- AlGaO3 (R32): r2SCANh calculated smallest direct gap 6.03 eV, density ρ 5.35 g/cm^3, E_hull (compound itself excluded from the hull) 21 meV per atom; vs experiment: AlGaO3 (alloy, R-3c): band gap 6.45 eV (film, XPS energy-loss onset)
- Ni5Zn (P6_3/mcm), (10-10) surface: r²SCAN γ_surf 2.16 J m-2
- CNiV (P-1): r²SCAN density ρ 7.06 g/cm^3, E_hull (compound itself excluded from the hull) 76 meV per atom, E_coh 5.97 eV/atom, electronic density of states at the Fermi level N(EF) 0.73 per eV per atom
- BiSeY2 (P6_3/mmc), (10-12) surface: r²SCAN electron work function 3.50 eV
- Fe2GeMn (P4/mmm): r²SCAN density ρ 8.09 g/cm^3, E_hull (compound itself excluded from the hull) 34 meV per atom, E_coh 4.20 eV/atom, electronic density of states at the Fermi level N(EF) 0.40 per eV per atom
- Bi2SbSe5 (P2/m): PET-MAD, harmonic, on a structure that the potential relaxed and DFT didn't lowest Γ-point optical phonon frequency from a machine-learned potential (negative if imaginary) -26 1/cm, MLIP highest zone-center phonon frequency without the non-analytical correction 275 1/cm, lowest vibrational wavenumber among modes that double the unit cell (machine-learned force field, negative when imaginary) -44 1/cm, most negative phonon frequency (MLIP, 0 if no imaginary modes) -44 1/cm, maximum phonon frequency (machine-learning potential) 275 1/cm
- Y2Mn2Te5 (R-3m): r2SCAN+rVV10 formation energy from the elements -1.13 eV/atom
- TcTe2O6 (I4cm), (001) surface: r²SCAN γ_surf 0.62 J m-2
- Fe2Mo3O8 (P6_3mc): the RPA on the spins' coupling (on r2SCAN+U's orbitals) RPA ferromagnetic stabilization energy -8 meV per magnetic atom, exchange coupling J through a single anion (RPA) -2.6 meV
- CrCuO4Ti (P4_122): r2SCAN+U V/N 10.6 A^3/atom
- LaMnAsTe (I-4m2): r2SCAN+rVV10 magnetic moment 0.00 Bohr magnetons per atom
- CoIn3Pd2 (P-3m1), double counting: fixed, kelvin: 600: PBEsol+DMFT at 600 K with a fixed double counting spectral weight on magnetic ions normalised to the total at the poorer edge of the DMFT energy gap, assigned 0 if there is no gap or a broad band sets it 0.00 %
- Be5O24Si6Zn7 (P1): HSE06 calculated smallest direct gap 5.64 eV, E_hull (compound itself excluded from the hull) 36 meV per atom
- Na2FeIrO6 (R-3): r2SCAN+U (remark: the magnetic order is undecided) magnetic moment 0.30 Bohr magnetons per atom
- CuO5Zr2 (C2): r²SCAN density ρ 5.90 g/cm^3, E_hull (compound itself excluded from the hull) 57 meV per atom, E_coh 6.63 eV/atom
- AsB3P2 (Imm2), (132) surface: r2SCAN+rVV10 γ_surf 2.12 J m-2
- Mo2O5 (Pnna): r2SCAN+U V/N 19.5 A^3/atom
- wurtzite LiF (P63mc), (21-30) surface: r²SCAN γ_surf 0.60 J m-2; vs experiment: LiF (phase not stated): surface energy 0.34 J/m² (78 K)
- FeSi2 (Pnma): HSE06 calculated smallest direct gap 1.28 eV; vs experiment: FeSi2 (beta, Cmce): smallest direct gap 0.85 eV (optical)
- Cr2InTi (I4/mmm): r²SCAN V/N 16.2 A^3/atom
- AsNi3Ti2Zr (P4/nmm): r²SCAN (remark: the magnetic order is undecided) maximum on-site magnetic moment 0.62 μB, saturation magnetic polarisation Js 0.10 T, abs(P(EF)) 13 %, min(E_non-FM) − EFM 0.0 meV per magnetic atom
- LaAlZrO5 (P21/c): r²SCAN density ρ 5.12 g/cm^3, E_hull (compound itself excluded from the hull) 59 meV per atom, E_coh 7.03 eV/atom
- MnNb11O12 (I4/mmm): r²SCAN magnetic moment 0.00 Bohr magnetons per atom
- BLaNi (Pbca): r²SCAN formation energy from the elements -0.42 eV/atom